K2ZnSe2 (Ibam): calculated and measured properties

Band gap. Calculations give 4.07 eV with DD-r2SCANH with spin-orbit coupling, 2.79 eV with r²SCAN, 2.12 eV with optB86b-vdW, 2.42 eV with TM, 4.39 eV with QSGW with the vertex, 2.19 eV with PBEsol, 3.21 eV with HSE06, 2.90 eV with r2SCAN+D3(BJ), 1.85 eV with vdW-DF2, 2.09 eV with LDA, 2.25 eV with AM05, 4.16 eV with DD-RSH-CAM with spin-orbit coupling, 4.10 eV with DD-RSH-CAM and 3.91 eV with G0W0 with spin-orbit coupling. Measurements give 3.4 eV (powder, diffuse reflectance).